## wurtzite cadmium(II) selenide in P6₃mc, no. 186
TPSS results
average volume per atom: 29.8 Å3/atom
measured: volume = 28.05 Å³/atom (diffraction)

## GeSiC in Ima2, no. 46
HSE06 results
average volume per atom: 13.5 Å3/atom

## C12H10S2 in P21/c
r²SCAN+D4 results
average volume per atom: 11.2 Å3/atom

## MnFe₂MgN in P4/mmm, no. 123, under biaxial strain of -1% in the (001) plane
r2SCAN results
remark: doubtful: it relaxed to a cell whose proportions differ from the given one's by over 8%
average volume per atom: 11.9 Å3/atom

## Y₂MnZn₄Ga₃ in P4̄m2, no. 115
PET-OMat-S (machine-learned potential) results
average volume per atom: 18.4 Å3/atom

## Ni₃Au₂AgGe₂ in Amm2, no. 38
r2SCAN results
average volume per atom: 14.9 Å3/atom

## In₃GaTe₂Se₂ in R3m, no. 160, under biaxial strain of +2.4% in the (0001) plane
r²SCAN+D3(BJ) results
average volume per atom: 32.2 Å3/atom

## Pu₂Pt₂Ge in P4/mbm, no. 127
r2SCAN results
remark: not the ground state
average volume per atom: 21.7 Å3/atom

## HfTi₂PdNi₃P₄ in Pm, no. 6, under an applied pressure of 8 GPa
PBEsol results
average volume per atom: 13.3 Å3/atom

## Ag₂CdSiSe₃Te in Cm, no. 8
HSE06 results
average volume per atom: 27.3 Å3/atom

## Zr₄VB₃N₂ in R3̄m, no. 166
PET-OMat-S (machine-learned potential) results
average volume per atom: 12.6 Å3/atom

## SnHg₃S₄ in Pmm2, no. 25
SevenNet-0 (machine-learned potential) results
average volume per atom: 28.6 Å3/atom

## CrPt₅ in P4/mmm, no. 123
PBEsol results
average volume per atom: 14.4 Å3/atom

## Ga2AlAs3 in Cmc21, Cmc21 order with 56% unlike pairs
r2SCAN results
average volume per atom: 22.8 Å3/atom

## WTiMo₂Te₈ in Imm2, no. 44, +1.2% uniaxial strain parallel to [010]
r²SCAN+rVV10 results
average volume per atom: 26.4 Å3/atom

## HfPd₃Si₄ in Pm, no. 6
PBEsol results
average volume per atom: 15.9 Å3/atom

## Fe₄CoPt₃ in P4/mmm, no. 123
HSE06 results
average volume per atom: 13.7 Å3/atom

## CsKMgPb in Ama2, no. 40
PBEsol results
average volume per atom: 43.2 Å3/atom

## YCoSi₂ in Cmcm, no. 63
r2SCAN results
average volume per atom: 16.1 Å3/atom

## HfZr2TiTe8 in P2/m
rVV10 results
average volume per atom: 30.5 Å3/atom

## Pt₂Sn₃ in P6₃/mmc, no. 194
PBEsol results
average volume per atom: 21.4 Å3/atom
measured: volume = 21.08 Å³/atom (diffraction)

## FrK2Cu3Sb2 in R-3m
PBEsol results
average volume per atom: 29.2 Å3/atom

## NiCuAl₄ in C2/m, no. 12
PBEsol results
average volume per atom: 13.6 Å3/atom

## Zn2SbFe3O8 in R-3m
r2SCAN results
average volume per atom: 11.3 Å3/atom

## Sc2GaAl3 in R-3m
AM05 results
average volume per atom: 17.5 Å3/atom

## C₂H₆Cd in P2₁/c, no. 14, under an applied pressure of 1 GPa
r²SCAN+D3(BJ)-ATM results
average volume per atom: 9.3 Å3/atom
measured: C2H6Cd (P21/c) at ambient pressure: volume = 11.16 Å³/atom (150 K, diffraction)

## Co₃Pt₇ in C2/m, no. 12
MACE-MPA-0 (machine-learned potential) results
average volume per atom: 14.5 Å3/atom

## ZrNbPt2Pd4 in P4/mmm
SevenNet-0 (machine-learned potential) results
average volume per atom: 16.2 Å3/atom

## Rh₅GaP in P4/mmm, no. 123
MACE-MPA-0 (machine-learned potential) results
average volume per atom: 14.2 Å3/atom

## Pb3Zn4Te7 in Cm
r2SCAN results
average volume per atom: 35.1 Å3/atom

## zinc-blende cadmium(II) sulfide, +2% uniaxial strain parallel to [110]
optB88-vdW results
average volume per atom: 26.6 Å3/atom
measured: unstrained CdS (F-43m): volume = 24.81 Å³/atom (diffraction)

## W₂CoIr in Pmma, no. 51, under biaxial strain of -2.25% in the (010) plane
r2SCAN results
average volume per atom: 13.6 Å3/atom